| Crystal | Symmetry | experiment | Method | Result |
|---|---|---|---|---|
| PbHfO3 | Pnma | PbHfO3 (Pbam): volume = 14.10 Å³/atom (100 K, diffraction) | r2SCAN+rVV10 | volume per atom 14.6 Å3/atom |
| Cs2ZnBr4 | Pnma | - | HSEsol | ΔEf -1.63 eV per atom |
| K₂Pt₃Ga | R3̄m | - | rev-vdW-DF2 | volume per atom 19.6 Å3/atom |
| Cu₂HgHfTe₄ | P4̄2m | - | r2SCAN+D3 | magnetic moment 0.00 μB per atom |